## high-temperature Li3InBr6
optB86b-vdW results
net moment: 0.00 μB per atom

## α-sodium aluminate (R-3m, #166)
PBE0 results
net moment: 0.00 μB per atom

## KInS2 (R-3m, #166)
r²SCAN results
volume: 24.0 Å³ per atom
measured: KInS2 (C2/c): volume = 27.91 Å³/atom (diffraction)

## MgNiSi (Imma), no spin
r²SCAN results
shear modulus: 81 GPa
Young's modulus: 202 GPa